Relaxed structures from a DFT study of Ta on La's site in La2O3 (Ia-3)

They can include metastable forms and reference structures, such as a clean host or a free molecule. Learned potentials proposed many of the starting structures, and made any amorphous part.

A periodic cell (La31O48Ta, charge +2), relaxed in r2SCAN with forces of up to 0.11 eV/Å left:
80
Lattice="0 0 -11.3787 0 11.3787 0 11.3787 0 0" pbc="T T T"
La 8.575 2.45 -11.337
La 2.837 3.161 -11.322
O 10.035 10.076 -10.565
O 4.153 1.472 -10.217
O 7.319 4.2 -10.232
O 1.579 7.234 -10.24
O 10.562 1.341 -10.08
O 1.3 10.563 -10.037
O 1.163 4.153 -9.909
O 6.873 7.298 -9.941
O 4.424 9.796 -9.943
O 7.234 1.142 -9.802
O 4.222 4.513 -9.791
O 9.94 6.956 -9.796
La 5.725 2.853 -8.858
La 0.044 8.577 -8.932
La 8.927 11.337 -8.579
La 3.16 0.059 -8.544
La 2.522 5.726 -8.528
La 8.222 5.709 -8.543
La 0.057 2.837 -8.22
La 5.663 8.537 -8.225
O 9.941 4.509 -7.3
O 4.216 6.869 -7.26
O 7.176 10.227 -7.325
O 1.469 1.163 -7.227
O 4.511 1.591 -7.158
O 6.871 4.118 -7.164
O 1.149 7.318 -7.181
O 10.232 9.797 -7.239
O 9.793 1.437 -6.957
O 1.589 4.221 -6.868
O 7.261 7.162 -6.876
O 4.079 9.941 -6.872
La 5.689 0.003 -5.693
La 2.851 2.522 -5.655
La 8.54 3.155 -5.718
La 0.001 5.688 -5.69
La 5.69 5.69 -5.69
La 2.836 8.222 -5.672
La 8.52 8.858 -5.725
La 0.001 11.376 -5.694
O 7.3 1.439 -4.51
O 4.117 4.216 -4.511
O 9.788 7.155 -4.52
O 1.587 9.941 -4.424
O 10.226 4.057 -4.203
O 4.503 7.261 -4.219
O 6.86 9.791 -4.225
O 9.907 10.22 -4.159
O 4.2 1.149 -4.063
O 1.14 1.578 -4.146
O 7.161 4.504 -4.122
O 1.436 6.872 -4.082
La 5.709 2.838 -3.159
La 11.313 8.544 -3.165
La 8.854 5.657 -2.858
La 2.449 0.045 -2.802
La 3.154 5.665 -2.843
La 8.216 11.316 -2.837
La 11.336 2.804 -2.454
La 5.655 8.522 -2.524
O 1.436 4.424 -1.586
O 7.154 6.86 -1.589
O 4.142 10.233 -1.584
O 10.217 7.222 -1.474
O 6.955 1.584 -1.441
O 4.507 4.083 -1.441
O 10.076 0.813 -1.345
O 0.817 10.035 -1.304
O 4.055 7.178 -1.154
O 7.221 9.907 -1.163
O 9.794 4.143 -1.147
O 1.341 1.302 -0.815
La 8.543 8.217 -0.065
Ta -0.001 0.001 -0.003
La 5.686 0.001 -0.004
La 5.686 5.691 0.001
La 11.375 5.687 0
La 2.801 8.929 -0.043

A periodic cell (La31O48Ta), relaxed in r2SCAN with forces of up to 0.18 eV/Å left:
80
Lattice="0 0 -11.3787 0 11.3787 0 11.3787 0 0" pbc="T T T"
La 8.518 8.19 -11.369
La 2.859 8.847 -11.377
La 2.818 3.115 -11.301
Ta 0.59 0.223 -11.128
O 7.31 4.182 -10.272
O 10.624 1.251 -10.218
O 4.263 1.469 -10.242
O 1.593 7.195 -10.197
O 1.172 4.154 -9.892
O 6.801 7.227 -9.924
O 9.528 9.66 -9.935
O 4.46 9.783 -9.92
O 7.293 1.155 -9.836
O 4.22 4.492 -9.781
O 9.931 6.754 -9.799
O 1.26 10.291 -9.834
La 5.764 2.821 -8.902
La 11.294 8.49 -8.866
La 3.145 0.081 -8.607
La 8.208 5.656 -8.56
La 2.527 5.714 -8.527
La 8.891 11.305 -8.534
La 0.089 2.811 -8.225
La 5.688 8.532 -8.207
O 9.941 4.509 -7.296
O 4.232 6.863 -7.261
O 7.16 10.225 -7.286
O 1.49 1.156 -7.216
O 4.517 1.579 -7.199
O 6.875 4.087 -7.161
O 1.163 7.27 -7.138
O 10.266 9.784 -7.081
O 9.865 1.472 -6.902
O 1.577 4.194 -6.877
O 7.288 7.144 -6.859
O 4.07 9.914 -6.865
La 0.014 0.004 -5.668
La 2.873 2.512 -5.684
La 8.554 3.157 -5.709
La 0 5.705 -5.702
La 5.702 5.684 -5.694
La 2.839 8.216 -5.673
La 8.534 8.851 -5.686
La 5.664 11.362 -5.714
O 7.255 1.444 -4.58
O 4.117 4.221 -4.53
O 9.837 7.202 -4.486
O 1.608 9.925 -4.408
O 10.213 4.156 -4.262
O 6.826 9.762 -4.267
O 1.204 1.593 -4.206
O 4.513 7.256 -4.235
O 4.225 1.156 -4.095
O 7.168 4.519 -4.12
O 1.435 6.876 -4.059
O 9.927 10.199 -4.102
La 5.703 2.837 -3.176
La 11.354 8.572 -3.112
La 8.209 11.373 -2.877
La 2.511 0.031 -2.818
La 3.163 5.657 -2.833
La 8.852 5.705 -2.849
La 11.344 2.894 -2.58
La 5.683 8.519 -2.536
O 9.717 1.447 -1.925
O 7.119 6.814 -1.615
O 4.226 10.206 -1.589
O 4.512 4.064 -1.466
O 1.491 4.498 -1.55
O 10.248 7.294 -1.461
O 6.828 1.575 -1.444
O 4.075 7.146 -1.161
O 7.274 9.883 -1.183
O 1.177 10.139 -1.158
O 1.375 1.434 -1.085
O 9.796 4.276 -1.149
La 8.605 2.44 -0.104
La 5.684 5.634 -0.018
La 0.021 5.691 -0.009
La 5.751 11.345 -0.001

A periodic cell (La31O48Ta, charge +1, atomic moments summing to 0.4 μB), relaxed in r2SCAN with forces of up to 0.10 eV/Å left:
80
Lattice="0 0 -11.3787 0 11.3787 0 11.3787 0 0" pbc="T T T"
La 8.58 2.458 -11.339
La 2.834 3.136 -11.326
La 5.76 11.303 -11.314
O 10.087 10.055 -10.632
O 4.17 1.454 -10.204
O 7.317 4.191 -10.247
O 1.57 7.228 -10.249
O 10.579 1.332 -10.096
O 1.312 10.573 -10.047
O 1.152 4.141 -9.918
O 6.815 7.178 -9.933
O 4.368 9.775 -9.93
O 7.253 1.214 -9.773
O 4.205 4.496 -9.801
O 9.929 6.947 -9.788
La 5.722 2.853 -8.86
La 0.036 8.576 -8.947
La 8.209 5.7 -8.552
La 8.869 11.284 -8.619
La 3.159 0.056 -8.548
La 2.523 5.722 -8.54
La 5.73 8.583 -8.269
La 0.043 2.822 -8.223
O 9.938 4.502 -7.299
O 4.219 6.86 -7.279
O 1.465 1.163 -7.231
O 4.507 1.597 -7.152
O 6.867 4.122 -7.161
O 1.148 7.318 -7.196
O 10.242 9.785 -7.247
O 7.184 10.275 -7.221
O 9.793 1.437 -6.94
O 1.585 4.223 -6.87
O 7.279 7.174 -6.881
O 4.086 9.949 -6.875
La 5.689 0 -5.683
La 2.852 2.525 -5.661
La 8.537 3.154 -5.717
La 5.692 5.704 -5.706
La 11.372 5.691 -5.701
La 2.852 8.225 -5.699
La 8.524 8.868 -5.719
La 11.368 11.375 -5.71
O 7.294 1.45 -4.501
O 4.12 4.218 -4.522
O 9.793 7.156 -4.517
O 1.599 9.939 -4.44
O 1.141 1.582 -4.154
O 10.229 4.063 -4.206
O 4.499 7.258 -4.237
O 6.858 9.786 -4.227
O 9.918 10.217 -4.159
O 4.197 1.164 -4.057
O 7.158 4.514 -4.115
O 1.439 6.864 -4.1
La 11.326 8.545 -3.162
La 5.712 2.833 -3.148
La 3.149 5.662 -2.854
La 8.853 5.674 -2.85
La 2.464 0.042 -2.803
La 8.218 11.317 -2.843
La 11.339 2.802 -2.459
La 5.652 8.52 -2.541
O 1.434 4.425 -1.593
O 7.134 6.853 -1.594
O 4.154 10.213 -1.587
O 4.488 4.061 -1.455
O 10.226 7.233 -1.474
O 10.092 0.823 -1.363
O 6.98 1.579 -1.432
O 0.852 10.038 -1.328
O 9.796 4.154 -1.153
O 4.043 7.162 -1.172
O 7.23 9.89 -1.244
O 1.363 1.307 -0.844
La 2.8 8.928 -0.055
La 5.676 5.668 -0.01
La 11.366 5.698 -0.007
La 8.475 8.242 -0.012
Ta 0.006 11.376 -0.011

A periodic cell (La31O48Ta, charge +2), relaxed in r2SCAN with forces of up to 0.20 eV/Å left:
80
Lattice="0 0 -11.3787 0 11.3787 0 11.3787 0 0" pbc="T T T"
La 5.696 0.026 -11.365
La 0.043 0.072 -11.358
La 2.801 3.178 -11.366
La 8.547 8.235 -11.363
La 2.885 8.919 -11.329
O 7.252 4.231 -10.208
O 1.596 7.223 -10.189
O 9.895 9.948 -10.205
O 3.808 1.281 -9.932
O 10.214 1.607 -9.913
O 1.14 4.132 -9.927
O 6.801 7.328 -9.917
O 7.131 1.179 -9.796
O 4.208 4.474 -9.788
O 9.915 6.888 -9.761
O 4.453 10.035 -9.755
O 1.762 10.445 -9.534
La 5.672 2.828 -8.844
La 0.026 8.546 -8.845
Ta 3.203 0.002 -8.536
La 8.877 -0.001 -8.538
La 2.514 5.691 -8.537
La 8.194 5.689 -8.532
La 0.032 2.832 -8.227
La 5.673 8.548 -8.229
O 1.762 0.936 -7.54
O 4.454 1.341 -7.319
O 9.916 4.487 -7.31
O 4.208 6.904 -7.283
O 7.129 10.2 -7.278
O 6.801 4.047 -7.156
O 10.212 9.774 -7.161
O 1.138 7.246 -7.145
O 3.802 10.097 -7.143
O 9.893 1.431 -6.869
O 1.596 4.161 -6.881
O 7.251 7.149 -6.863
La 2.887 2.462 -5.748
La 8.544 3.147 -5.708
La 5.676 5.695 -5.693
La 11.372 5.658 -5.686
La 2.798 8.202 -5.708
La 8.532 8.845 -5.686
La 0.036 11.305 -5.712
La 5.696 11.355 -5.708
O 7.246 1.423 -4.582
O 4.084 4.196 -4.562
O 9.81 7.15 -4.521
O 1.606 9.899 -4.495
O 1.192 1.57 -4.326
O 4.231 1.134 -4.168
O 10.198 4.088 -4.238
O 4.502 7.295 -4.239
O 6.841 9.797 -4.224
O 7.142 4.51 -4.125
O 1.468 6.853 -4.13
O 9.951 10.231 -4.128
La 5.672 2.844 -3.195
La 0.007 8.525 -3.147
La 2.53 -0.001 -2.844
La 8.213 0.002 -2.845
La 3.167 5.691 -2.845
La 8.843 5.692 -2.85
La 0.009 2.851 -2.549
La 5.677 8.534 -2.501
O 9.953 1.149 -1.563
O 1.467 4.524 -1.565
O 7.145 6.868 -1.564
O 6.84 1.586 -1.47
O 4.502 4.085 -1.458
O 10.198 7.29 -1.454
O 4.235 10.243 -1.527
O 1.187 9.805 -1.371
O 1.607 1.482 -1.199
O 9.811 4.231 -1.174
O 4.087 7.185 -1.132
O 7.248 9.955 -1.113
La 8.531 2.534 -0.009
La -0.001 5.723 -0.007
La 5.672 5.681 -0.002

A periodic cell (La31O48Ta), relaxed in r2SCAN with forces of up to 0.12 eV/Å left:
80
Lattice="0 0 -11.3787 0 11.3787 0 11.3787 0 0" pbc="T T T"
La 5.654 5.713 -11.357
La 2.943 8.906 -11.368
La 5.72 11.305 -11.368
La 2.742 3.174 -11.327
La 8.513 8.233 -11.341
O 3.991 1.29 -10.18
O 7.212 4.2 -10.217
O 1.6 7.28 -10.194
O 4.824 9.511 -10.154
O 9.908 9.953 -10.209
O 10.173 1.631 -9.94
O 1.063 4.249 -9.926
O 6.912 7.197 -9.889
O 7.132 1.167 -9.799
O 4.182 4.478 -9.794
O 9.948 6.918 -9.727
O 1.782 10.612 -9.643
La 5.672 2.829 -8.892
Ta 2.786 0.626 -8.761
La 0.041 8.573 -8.841
La 8.878 0.017 -8.547
La 2.484 5.705 -8.527
La 8.201 5.677 -8.538
La 0.015 2.849 -8.269
La 5.651 8.543 -8.183
O 4.152 1.455 -7.461
O 1.493 1.021 -7.342
O 9.9 4.518 -7.272
O 4.196 6.782 -7.282
O 7.185 10.23 -7.323
O 6.78 4 -7.154
O 1.117 7.266 -7.157
O 10.223 9.787 -7.158
O 9.825 1.45 -6.86
O 1.554 4.202 -6.854
O 7.281 7.112 -6.842
O 4.389 9.647 -6.479
La 5.673 11.346 -5.769
La 2.818 2.517 -5.694
La 8.538 3.153 -5.694
La 5.67 5.672 -5.692
La 11.349 5.693 -5.69
La 2.849 8.182 -5.659
La 8.517 8.856 -5.704
La 11.361 11.336 -5.675
O 7.279 1.467 -4.535
O 4.08 4.184 -4.548
O 9.78 7.169 -4.514
O 1.565 9.906 -4.497
O 1.14 1.603 -4.283
O 4.217 1.175 -4.196
O 10.191 4.119 -4.225
O 4.531 7.196 -4.191
O 6.863 9.822 -4.247
O 7.134 4.517 -4.101
O 1.43 6.83 -4.054
O 9.923 10.219 -4.119
La 5.675 2.823 -3.172
La 11.371 8.544 -3.14
La 2.527 0.009 -2.872
La 8.204 0.008 -2.865
La 3.168 5.66 -2.83
La 8.825 5.713 -2.845
La 11.369 2.884 -2.535
La 5.69 8.533 -2.549
O 9.94 1.19 -1.588
O 7.125 6.866 -1.562
O 4.242 10.245 -1.643
O 6.854 1.57 -1.473
O 1.438 4.541 -1.549
O 4.511 4.082 -1.441
O 10.165 7.323 -1.445
O 1.173 9.84 -1.409
O 1.593 1.502 -1.239
O 9.778 4.271 -1.164
O 4.066 7.167 -1.173
O 7.306 9.922 -1.178
La 0.038 0.104 -0.016
La 8.51 2.542 -0.021
La 11.368 5.768 -0.012

A periodic cell (La31O48Ta, charge +1, atomic moments summing to 0.4 μB), relaxed in r2SCAN:
80
Lattice="0 0 -11.3787 0 11.3787 0 11.3787 0 0" pbc="T T T"
La 0.028 0.074 -11.354
La 8.532 8.244 -11.374
La 2.889 8.906 -11.327
O 7.25 4.236 -10.201
O 1.59 7.207 -10.192
O 9.876 9.939 -10.2
O 3.75 1.292 -9.887
O 10.197 1.592 -9.897
O 1.127 4.119 -9.932
O 6.802 7.337 -9.915
O 7.101 1.197 -9.808
O 4.214 4.462 -9.805
O 9.911 6.883 -9.77
O 4.419 10.053 -9.749
O 1.73 10.425 -9.515
La 5.661 2.825 -8.839
La 0.019 8.537 -8.84
La 2.51 5.664 -8.556
La 8.194 5.69 -8.541
Ta 3.194 11.364 -8.534
La 8.853 11.376 -8.543
La 0.027 2.825 -8.238
La 5.667 8.558 -8.244
O 1.744 0.913 -7.516
O 4.451 1.325 -7.316
O 9.909 4.485 -7.312
O 4.208 6.895 -7.303
O 7.126 10.192 -7.289
O 6.792 4.045 -7.155
O 1.134 7.236 -7.152
O 10.212 9.776 -7.165
O 3.806 10.078 -7.13
O 9.883 1.427 -6.863
O 1.59 4.152 -6.888
O 7.246 7.142 -6.864
La 2.892 2.449 -5.751
La 8.523 3.142 -5.693
La 5.668 5.678 -5.683
La 11.37 5.654 -5.688
La 2.798 8.202 -5.713
La 8.536 8.836 -5.696
La 0.055 11.306 -5.706
La 5.692 11.35 -5.708
O 7.24 1.413 -4.593
O 4.069 4.184 -4.563
O 9.807 7.145 -4.525
O 1.62 9.9 -4.492
O 1.189 1.587 -4.319
O 4.503 7.293 -4.255
O 4.226 1.113 -4.221
O 10.188 4.09 -4.246
O 6.848 9.778 -4.248
O 7.136 4.519 -4.12
O 1.456 6.858 -4.139
O 9.962 10.218 -4.137
La 5.631 2.797 -3.135
La 0.021 8.536 -3.145
La 8.223 0.001 -2.852
La 3.171 5.699 -2.85
La 2.57 0.046 -2.797
La 8.84 5.686 -2.848
La 11.371 2.842 -2.548
La 5.68 8.534 -2.509
O 9.95 1.134 -1.561
O 1.468 4.517 -1.597
O 7.152 6.872 -1.568
O 6.948 1.601 -1.496
O 4.53 4.194 -1.484
O 10.203 7.297 -1.455
O 4.226 10.16 -1.539
O 1.189 9.803 -1.351
O 1.515 1.487 -1.186
O 9.808 4.236 -1.175
O 7.249 9.956 -1.163
O 4.083 7.186 -1.125
La 5.626 0.088 -0.061
La 2.848 3.132 -0.059
La 8.536 2.537 -0.007
La 0.005 5.702 -0.014
La 5.676 5.693 -0.007

A periodic cell (La31O48Ta, charge +1, atomic moments summing to 0.6 μB), relaxed in r2SCAN with forces of up to 0.15 eV/Å left:
80
Lattice="0 0 -11.3787 0 11.3787 0 11.3787 0 0" pbc="T T T"
La 5.718 0 -11.356
La 0.036 0.085 -11.363
La 5.644 5.696 -11.374
La 8.515 8.227 -11.353
La 2.859 8.93 -11.323
O 3.959 1.405 -10.195
O 7.223 4.228 -10.2
O 1.574 7.241 -10.21
O 9.867 9.944 -10.215
O 10.184 1.619 -9.934
O 1.087 4.173 -9.931
O 6.775 7.322 -9.921
O 7.132 1.18 -9.797
O 4.183 4.478 -9.791
O 9.891 6.889 -9.754
O 4.289 10.182 -9.615
O 1.632 10.473 -9.632
La 5.672 2.84 -8.88
Ta 3.029 0.306 -8.847
La 0.012 8.554 -8.845
La 2.48 5.692 -8.533
La 8.171 5.701 -8.527
La 8.867 11.374 -8.547
La 0.02 2.815 -8.247
La 5.609 8.574 -8.143
O 1.645 0.931 -7.525
O 4.285 1.261 -7.501
O 9.89 4.495 -7.312
O 4.188 6.799 -7.286
O 7.178 10.203 -7.302
O 6.778 4.014 -7.155
O 1.101 7.229 -7.162
O 10.212 9.772 -7.162
O 9.869 1.427 -6.867
O 1.58 4.139 -6.878
O 7.226 7.14 -6.854
O 4.341 9.65 -6.463
La 2.864 2.431 -5.765
La 8.534 3.135 -5.704
La 5.655 5.661 -5.684
La 11.355 5.654 -5.697
La 2.826 8.151 -5.654
La 8.526 8.834 -5.688
La 0.031 11.294 -5.719
La 5.691 11.323 -5.737
O 4.067 4.15 -4.571
O 7.298 1.448 -4.507
O 9.792 7.141 -4.527
O 1.57 9.883 -4.481
O 1.183 1.572 -4.338
O 4.222 1.144 -4.179
O 10.179 4.091 -4.243
O 4.511 7.185 -4.174
O 6.88 9.799 -4.213
O 7.13 4.501 -4.115
O 1.419 6.8 -4.062
O 9.939 10.223 -4.136
La 5.671 2.821 -3.191
La 11.37 8.522 -3.146
La 8.819 5.696 -2.852
La 2.53 11.366 -2.869
La 3.159 5.659 -2.832
La 8.213 11.366 -2.842
La 11.365 2.853 -2.566
La 5.668 8.528 -2.528
O 9.933 1.178 -1.573
O 1.421 4.523 -1.567
O 7.115 6.864 -1.572
O 4.492 4.086 -1.463
O 10.166 7.297 -1.455
O 4.231 10.231 -1.519
O 6.813 1.559 -1.441
O 1.19 9.788 -1.376
O 1.589 1.481 -1.249
O 9.78 4.24 -1.182
O 4.069 7.195 -1.112
O 7.239 9.925 -1.114
La 8.517 2.54 -0.015
La 2.756 3.194 0
La 11.342 5.735 -0.013

A periodic cell (La31O48Ta, charge +1, atomic moments summing to 0.4 μB), relaxed in r2SCAN with forces of up to 0.11 eV/Å left:
80
Lattice="0 0 -11.3787 0 11.3787 0 11.3787 0 0" pbc="T T T"
La 2.927 8.902 -11.365
O 7.234 4.211 -10.217
O 1.6 7.222 -10.194
O 9.897 9.948 -10.219
O 4.681 9.733 -10.029
O 3.815 1.214 -9.934
O 10.213 1.601 -9.917
O 1.141 4.137 -9.93
O 6.861 7.259 -9.915
O 7.12 1.175 -9.794
O 4.208 4.459 -9.781
O 9.937 6.889 -9.761
O 1.789 10.484 -9.556
La 5.674 2.815 -8.835
La 0.039 8.553 -8.846
La 8.856 0.002 -8.545
Ta 3.085 0.12 -8.471
La 2.518 5.715 -8.527
La 8.2 5.682 -8.549
La 5.679 8.545 -8.284
La 11.363 2.872 -8.243
O 1.663 1.01 -7.535
O 4.34 1.395 -7.295
O 9.91 4.502 -7.295
O 4.215 6.915 -7.282
O 3.747 10.116 -7.313
O 7.098 10.195 -7.279
O 6.797 4.034 -7.165
O 1.134 7.266 -7.153
O 10.203 9.794 -7.181
O 9.861 1.449 -6.88
O 1.571 4.194 -6.885
O 7.275 7.124 -6.87
La 2.868 2.532 -5.701
La 8.528 3.142 -5.7
La 5.681 5.696 -5.7
La 11.376 5.695 -5.686
La 2.846 8.245 -5.657
La 8.527 8.843 -5.705
La 5.628 11.311 -5.654
La 11.367 11.319 -5.694
O 7.239 1.428 -4.55
O 4.083 4.212 -4.564
O 9.802 7.153 -4.52
O 1.516 9.899 -4.544
O 1.169 1.59 -4.333
O 4.224 1.24 -4.162
O 10.207 4.092 -4.241
O 4.529 7.201 -4.236
O 6.94 9.791 -4.227
O 7.154 4.513 -4.134
O 1.476 6.874 -4.116
O 9.946 10.245 -4.138
La 5.688 2.847 -3.184
La 11.375 8.543 -3.158
La 8.217 0.001 -2.857
La 3.176 5.69 -2.856
La 2.568 11.336 -2.917
La 8.844 5.695 -2.85
La 5.646 8.578 -2.585
La 0.015 2.848 -2.547
O 9.967 1.155 -1.569
O 1.467 4.521 -1.563
O 7.139 6.857 -1.582
O 4.23 10.269 -1.557
O 6.865 1.598 -1.472
O 10.196 7.29 -1.455
O 4.503 4.083 -1.444
O 1.178 9.81 -1.411
O 1.628 1.481 -1.207
O 9.806 4.234 -1.17
O 4.077 7.174 -1.171
O 7.27 9.949 -1.149
La 0.057 0.069 -0.016
La 8.528 2.532 -0.009
La 2.797 3.18 -0.003
La 5.676 5.7 -0.017
La 11.377 5.728 -0.013
La 8.529 8.231 -0.006
La 5.695 11.354 -0.003

A periodic cell (La63O96Ta, charge +2), relaxed in r2SCAN:
160
Lattice="-11.3787 -11.3787 0 -11.3787 0 -11.3787 0 -11.3787 -11.3787" pbc="T T T"
La -22.713 -22.692 -22.731
O -12.855 -12.825 -21.584
O -15.89 -15.499 -21.293
O -18.538 -18.296 -21.172
La -14.549 -17.078 -19.912
La -13.872 -11.381 -19.916
La -17.059 -14.23 -19.587
La -11.339 -8.547 -19.615
O -9.614 -10.448 -18.926
O -18.298 -21.426 -18.699
O -18.527 -15.921 -18.66
O -15.581 -12.546 -18.655
O -15.969 -18.72 -18.529
O -12.52 -12.983 -18.536
O -21.153 -18.606 -18.258
O -15.477 -15.631 -18.223
O -12.856 -9.936 -18.248
La -14.229 -19.602 -17.07
La -17.073 -17.074 -17.066
La -19.908 -14.557 -17.072
La -14.218 -13.907 -17.069
La -17.058 -11.384 -17.076
La -11.334 -11.445 -17.097
La -8.484 -8.922 -17.128
La -11.36 -5.71 -17.071
O -15.525 -21.336 -15.961
O -18.671 -18.575 -15.947
O -12.96 -15.61 -15.899
O -9.769 -12.855 -15.909
O -15.461 -9.919 -15.913
O -10.188 -9.793 -15.711
O -12.549 -18.666 -15.602
O -18.226 -15.494 -15.599
O -15.888 -12.967 -15.591
O -7.145 -10.239 -15.553
O -12.539 -7.279 -15.62
O -15.616 -18.252 -15.481
O -21.29 -15.918 -15.487
O -9.903 -15.906 -15.51
O -12.802 -12.516 -15.519
La -17.075 -19.924 -14.564
La -11.371 -14.232 -14.551
La -19.583 -17.069 -14.229
La -13.909 -17.071 -14.223
La -14.544 -11.37 -14.228
La -8.85 -11.386 -14.232
La -3.166 -11.391 -14.223
La -13.889 -5.691 -14.224
La -11.376 -19.911 -13.901
La -17.076 -14.215 -13.891
La -5.685 -14.234 -13.888
La -11.37 -8.532 -13.92
O -15.616 -15.888 -12.97
O -7.142 -12.531 -12.976
O -12.838 -10.21 -12.976
O -9.913 -6.844 -12.967
O -12.805 -21.625 -12.931
O -9.903 -18.239 -12.945
O -10.209 -12.957 -12.853
O -18.525 -12.523 -12.9
O -4.513 -9.797 -12.863
O -6.851 -7.268 -12.856
O -12.546 -15.475 -12.847
O -15.927 -9.797 -12.829
O -12.538 -4.102 -12.83
O -21.572 -12.967 -12.739
O -9.788 -9.909 -12.579
O -12.961 -18.532 -12.549
O -18.67 -15.566 -12.508
O -7.261 -15.617 -12.542
O -15.524 -12.81 -12.494
O -4.081 -12.843 -12.539
O -12.942 -7.151 -12.537
La -8.571 -19.587 -11.367
La -17.075 -17.069 -11.39
La -11.389 -17.057 -11.385
La -14.226 -14.541 -11.378
La -8.526 -13.895 -11.382
La -17.058 -11.364 -11.373
La -11.371 -11.377 -11.387
La -5.683 -11.38 -11.379
La -14.215 -8.857 -11.383
La -2.846 -8.857 -11.384
La -8.534 -8.206 -11.383
La -17.06 -5.707 -11.377
La -11.364 -5.676 -11.382
La -14.202 -3.165 -11.366
La -19.868 -13.843 -11.326
O -9.79 -15.61 -10.221
O -12.962 -12.835 -10.225
O -7.266 -9.915 -10.229
O -15.5 -7.176 -10.199
O -4.104 -7.135 -10.228
O -9.776 -4.159 -10.193
O -10.235 -18.647 -9.931
O -15.968 -15.426 -9.921
O -6.837 -12.968 -9.92
O -18.949 -10.101 -9.935
O -12.552 -9.801 -9.915
O -1.147 -9.776 -9.916
O -10.216 -7.256 -9.918
O -12.861 -15.896 -9.807
O -18.3 -12.724 -9.754
O -9.912 -12.542 -9.804
O -15.643 -10.21 -9.795
O -4.208 -10.219 -9.796
O -7.152 -6.843 -9.797
O -12.816 -4.507 -9.755
O -9.614 -0.94 -9.527
La -11.377 -14.225 -8.868
La -5.687 -8.535 -8.868
La -17.081 -8.556 -8.842
La -11.34 -2.837 -8.838
La -8.858 -17.072 -8.54
Ta -19.54 -11.383 -8.536
La -13.897 -11.385 -8.536
La -8.197 -11.383 -8.538
La -8.86 -5.697 -8.537
La -3.172 -5.687 -8.537
La -11.378 -8.544 -8.206
La -5.702 -2.833 -8.231
O -15.642 -12.557 -7.275
O -9.914 -10.227 -7.273
O -12.86 -6.873 -7.267
O -1.436 -6.878 -7.318
O -7.161 -4.471 -7.283
O -10.21 -15.51 -7.158
O -12.549 -12.965 -7.158
O -6.838 -9.797 -7.155
O -4.513 -7.27 -7.159
O -10.236 -4.121 -7.145
O -7.572 -1.288 -7.141
O -9.792 -7.157 -6.855
O -4.123 -4.214 -6.871
O -7.262 -12.85 -6.849
O -12.965 -9.93 -6.848
La -14.212 -13.911 -5.692
La -11.374 -11.387 -5.688
La -8.53 -8.871 -5.696
La -2.824 -8.218 -5.705
La -11.391 -5.711 -5.69
La -5.686 -5.685 -5.696
La -8.571 -3.18 -5.711
La -5.678 -0.028 -5.698
O -9.789 -12.855 -4.499
O -7.267 -7.148 -4.531
O -1.561 -4.233 -4.535
O -6.861 -4.078 -4.252
O -10.213 -9.806 -4.222
O -4.544 -1.593 -4.243
O -12.837 -12.553 -4.095
O -7.144 -10.232 -4.101
O -4.216 -6.846 -4.126
La -11.366 -14.229 -3.153
La -5.685 -8.531 -3.186
La -8.852 -11.379 -2.847
La -8.198 -5.692 -2.848
O -4.215 -4.538 -1.567
O -6.861 -7.309 -1.445
O -9.769 -9.909 -1.169
